First-principles data

Within PBE, orthorhombic CuCaSr [Pnma, orthorhombic] is found to have a ρ_calc of 3.28 g cm⁻³, a formation energy with respect to competing phases of 57 meV atom⁻¹, a cohesive energy per atom of 2.39 eV per atom and a density of states at the Fermi level of 0.75 per eV per atom.
monoclinic WCdSr₂O₆ was studied in HSE06, where its calculated smallest direct gap equals 4.76 eV.
Within r2SCAN, BaSrRu2O6 [P4/mmm] is found to have a ρ_calc of 6.89 g cm⁻³, a formation energy with respect to competing phases of 28 meV atom⁻¹ and a density of states at the Fermi level of 0.24 per eV per atom.
Within HSE06, Sr [Fm-3m] (no spin) is found to have an atomic volume of 57.3 Å^3/atom. Measurements on Sr (Fm-3m) find a volume of 56.32 Å³/atom (diffraction).
Within HSE06, thortveitite-type cadmium pyrovanadate is found to have a calculated VBM–CBM gap of 3.94 eV.
orthorhombic InTlRb₂S₄ [C222, orthorhombic] was studied in HSE06, where its calculated smallest direct gap equals 2.11 eV.
Within r2SCAN+D4, P2Cl7 [R3] is found to have an atomic volume of 28.5 Å^3/atom.
tetragonal Pb₂Cs₃F₁₁ [I4/mmm, tetragonal] was studied in PBEsol, where its net magnetic moment μ equals 0.00 μB/atom.
Within r2SCAN, triclinic Fe₃Mn₂Li₃O₈ [P1, triclinic] is found to have an atomic volume of 11.4 Å^3/atom.
tetragonal AlCuMn₂Ba₂P₄ [P4₂/nmc, tetragonal] was studied in r2SCAN, where its atomic volume equals 20.8 Å^3/atom.
CrCl2 [P21/c] was studied in r2SCAN+U, where its ρ_calc equals 2.82 g cm⁻³ and its formation energy with respect to competing phases equals 21 meV atom⁻¹. Experimentally, CrCl2 (orthorhombic, Pnnm) has a density of 2.878 g/cm³.
Within r2SCAN, trigonal CsRuP₂O₈ [P3̄, trigonal] is found to have a ρ_calc of 3.78 g cm⁻³ and a cohesive energy per atom of 5.04 eV per atom.
monoclinic BeYbO₂ [P2₁/c, monoclinic] was studied in r2SCAN, where its net magnetic moment μ equals 0.00 μB/atom.
Within HSE06, cubic K₃CsF₄ [I4̄3m, cubic] is found to have a heat of formation of -2.75 eV per atom.
triclinic K₂Ba₄Nb₂O₁₁ [P1, triclinic] was studied in r2SCAN, where its ρ_calc equals 4.99 g cm⁻³ and its cohesive energy per atom equals 5.57 eV per atom.
tetragonal AcCmIn₂Po₄ [I4̄m2, tetragonal] was studied in r2SCAN, where its ρ_calc equals 8.20 g cm⁻³, its formation energy with respect to competing phases equals 80 meV atom⁻¹ and its cohesive energy per atom equals 3.50 eV per atom.
Within r2SCAN+U, tetragonal Ti₂MnO₄ [I4₁/a, tetragonal] is found to have a maximum local moment m_max of 4.06 Bohr magnetons, a saturation magnetic polarisation Js of 0.43 T and a FM stabilisation energy against the most favourable competing order of -19.7 meV per magnetic atom.
tetragonal Ru₂SmSi₂ [I4/mmm, tetragonal] was studied in r2SCAN, where its ρ_calc equals 8.01 g cm⁻³, its formation energy with respect to competing phases equals -174 meV atom⁻¹ and its density of states at the Fermi level equals 0.42 per eV per atom.
Within r2SCAN+D4, monoclinic AgPS₃ [C2/m, monoclinic] is found to have an atomic volume of 21.2 Å^3/atom. Experimentally, it has a volume of 21.13 Å³/atom (diffraction).
Within PBE, tetragonal Pt₃Fe₇Mn₂Si₈ [P4/mmm, tetragonal] is found to have an atomic volume of 11.9 Å^3/atom.
Within r2SCAN+U, tetragonal NiLa₂O₄ [P4/nmm, tetragonal] is found to have a net magnetic moment μ of 0.00 μB/atom.
Within r2SCAN, hexagonal CuEu₂LiSb₂ [P6̄m2, hexagonal] is found to have a G of 35.1 GPa and an E of 84 GPa.
triclinic CuLi₇F₉ [P1, triclinic] was studied in r2SCAN (remark: the magnetic order is undecided), where its FM stabilisation energy against the most favourable competing order equals 0.0 meV per magnetic atom.
rhombohedral Os₄CeLa [R3̄m, rhombohedral] was studied in r2SCAN, where its heat of formation equals -0.13 eV per atom.
Within r2SCAN, cubic Li₂NaP [Fm3̄m, cubic] is found to have a ρ_calc of 1.87 g cm⁻³, a formation energy with respect to competing phases of 26 meV atom⁻¹ and a cohesive energy per atom of 2.57 eV per atom.
Within HSE06+D3, tetragonal hafnium silicon telluride (HfSiTe) [P4/nmm, tetragonal] is found to have an atomic volume of 20.2 Å^3/atom. In the lab, it shows a volume of 21.84 Å³/atom (diffraction).
Within r2SCAN with spin-orbit coupling, rhombohedral BiLi₄Se₂I₃ [R3̄m, rhombohedral] is found to have an Eg (r2SCAN+SOC) of 0.85 eV.
Within r2SCAN, LiLuPtAl [F-43m] is found to have a net magnetic moment μ of 0.00 μB/atom.
Within PBE, monoclinic rubidium hexachloroantimonate(V) (RbSbCl₆) [C2/c, monoclinic] is found to have an atomic volume of 36.1 Å^3/atom.
Within r2SCAN, brownmillerite In₂Sr₂O₅ [Ima2, orthorhombic] is found to have a ρ_calc of 5.73 g cm⁻³, a formation energy with respect to competing phases of 47 meV atom⁻¹ and a cohesive energy per atom of 4.87 eV per atom.
tetragonal Ir₅Sc₃B₂ [P4/mbm, tetragonal] was studied in r2SCAN, where its net magnetic moment μ equals 0.00 μB/atom.
tetragonal SrFrSb [P4/nmm, tetragonal] was studied in r2SCANh, where its net magnetic moment μ equals 0.00 μB/atom.